DFT results

r2SCAN+D3(BJ) predicts that HgAu₂Pt in Cmm2, #35 has an average volume per atom of 17.4 Å^3/atom.

PBEsol+SOC gives PtHf₂S₅Se in P3m1, #156 (uniaxial strain ∥ [11̄00]: -1%) a calculated minimum direct band gap of 1.057 eV.

PET-MAD-S 1.6 (machine-learned potential) predicts that AgCsF₅ in C2/m, #12 (remark: without LO-TO splitting) has a highest phonon wavenumber at q = 0 (without LO–TO splitting) of 601 cm⁻¹.

LDA+SOC predicts that Zn2PtAg in P4/mmm has a density of states within about 0.2 eV of the Fermi energy of 0.234 states/eV per atom.

SevenNet-0+D3(BJ) (machine-learned potential) predicts that ReSrF₆ in R3̄, #148 (remark: doubtful: it relaxed to a cell whose proportions differ from the given one's by over 8%) has an average volume per atom of 17.3 Å^3/atom.

RPA@r2SCAN predicts that kesterite CuLi₂PS₄ has an E_form of -0.92 eV/atom.

PET-OMat-S (machine-learned potential) predicts that Y2HfN3 in P-3m1 has an elastic stiffness constant C44 of 141.6 GPa, a VRH Poisson's ratio of 0.204, a longitudinal wave speed c_L in a polycrystal of 6.712 km s⁻¹, a polycrystalline transverse sound velocity of 4.091 km s⁻¹ and a Θ_D (elastic) of 565.1 K.

HSE gives Al₃GaBAs₅ in R3m, #160 a calculated electronic band gap of 0.97 eV.

vdW-DF2 gives L10 PtV (biaxially strained by +4.5% in the (100) plane) (remark: without LO-TO splitting) a highest phonon wavenumber at q = 0 (without LO–TO splitting) of 147 cm⁻¹.

r²SCAN gives TiS (titanium monosulfide) in P6̄m2, #187 (strained +1.5% in shear between [11̄00] and [0001]) a lowest optical phonon frequency at Γ (imaginary shown as negative) of 319.3 cm⁻¹.

PET-OMAD-S (machine-learned potential) predicts that beta-Ga2O3 in C2/m has a direction-averaged lattice contribution to the thermal conductivity at 300 K of 15.56 W/m·K and a directionally averaged lattice thermal conductivity at 300 K without isotope scattering of 15.71 W/m·K. As measured, it has a thermal conductivity of 21 W/(m K) (β).

GGA-PBEsol gives GaInAlBAs₄ in Pm, #6 a longitudinal wave speed c_L in a polycrystal of 5.131 km s⁻¹, a polycrystalline transverse sound velocity of 2.915 km s⁻¹ and a Θ_D (elastic) of 347.1 K.

PET-OMat-S (machine-learned potential) gives CsRhTe2 in R-3m an E_form of -0.59 eV/atom.

PBEsol+DMFT gives AlCrS₃ in Cmc2₁, #36 a largest paramagnetic-state d-shell local moment at long times of 3.129 μ_B and a maximum instantaneous local moment of a d shell of 3.332 μ_B.

r²SCAN gives NbTa₂Ge₆ in C222, #21 a dimensionless electron–phonon coupling λ_el-ph of 0.655 and an electron mean free path at 300 K of 4.550 nm.

SevenNet-0 (machine-learned potential) gives Hg₂ZnMgO₄ in P1̄, #2 a Hill shear modulus of 26.66 GPa, an E_VRH of 71.77 GPa, a highest phonon frequency at q = 0 for the cell used in the calculation of 622.9 cm⁻¹, an enthalpy of mixing ΔH_mix from the C2/c end members MgHgO₂ and ZnHgO₂ of -4.283 meV/atom, a VRH Poisson's ratio of 0.346 and a longitudinal wave speed c_L in a polycrystal of 3.685 km s⁻¹.

DFT-LDA predicts that ZnSe (zinc selenide) in Fm3̄m, #225 (+3% biaxial strain in (001), no Poisson relaxation) has a density of states within about 0.2 eV of the Fermi energy of 0.375 states/eV per atom, an average band velocity magnitude at E_F of 4.855 10⁵ m/s, a ΔE vs. the undeformed cell of 18.80 meV/atom and a mean biaxial stress (tension positive) of 5.197 GPa.

PET-MAD-S 1.6+D3(BJ) (machine-learned potential) predicts that orthorhombic yttrium indium oxide (at p = 6 GPa) has an average volume per atom of 12.4 Å^3/atom. Measurements on YInO3 (P63cm) at ambient pressure find a volume of 13.86 Å³/atom (diffraction).

HSE12 gives inverse Heusler GaFeMn₂ in F4̄3m, #216 (biaxially strained by -3% in the (001) plane) a calculated electronic band gap of 0.00 eV.

r²SCAN predicts that Ti₂SiN in R3m, #160 has an average volume per atom of 12.2 Å^3/atom.

GGA-PBEsol gives Mn4Pd3Ni in P4/mmm a B_0 of 157 GPa.

r²SCAN predicts that MoSrF₆ in R3̄, #148 (remark: doubtful: the run may have ended in a false, metastable or unconverged electronic or spin state) has a lowest optical phonon frequency at Γ (imaginary shown as negative) of -658.9 cm⁻¹.

r2SCAN+D3(BJ) predicts that CrSiTe₃ (chromium silicon telluride) in R3̄, #148 (uniaxial strain ∥ [11̄00]: +2.4%) has a lowest optical phonon frequency at Γ (imaginary shown as negative) of 79.09 cm⁻¹.

r²SCAN predicts that Zr₃TaC₂N₂ in Cmmm, #65 has an average volume per atom of 12.0 Å^3/atom.

HSE06+D3(BJ) gives HfSe₂ (hafnium diselenide) in R3̄m, #166 (at p = 0.5 GPa) a calculated minimum direct band gap of 2.194 eV. In experiments on HfSe2 (1T, P-3m1) at ambient pressure, the smallest direct gap is 2.02 eV (reflectivity).

r²SCAN predicts that Ba2CuO2Cl in R-3m has an average volume per atom of 25.0 Å^3/atom. Experimentally, it has a volume of 24.99 Å³/atom (diffraction).

PET-OMat-S (machine-learned potential) predicts that Ti₂BN in Cmcm, #63 (strained +2.25% in shear between [100] and [010]) (remark: without LO-TO splitting) has a highest phonon wavenumber at q = 0 (without LO–TO splitting) of 819 cm⁻¹.

GGA-PBEsol gives Heusler TiPd2Sn in Fm-3m an E_form of -0.64 eV/atom.

rVV10 predicts that Sb2SSeTe in P21/m has an E_form of -0.24 eV/atom.

DFT-LDA predicts that MgCa2F6 in P-31m (+3% uniaxial strain along [0001], other dimensions held) has a calculated electronic band gap of 6.77 eV.

HSE gives WAlLuO₆ in P312, #149 (lattice parameters set to LaAlWO₆ values) a calculated electronic band gap of 4.47 eV.

LDA+U gives VSbO₅ in C2/c, #15 an average volume per atom of 14.2 Å^3/atom.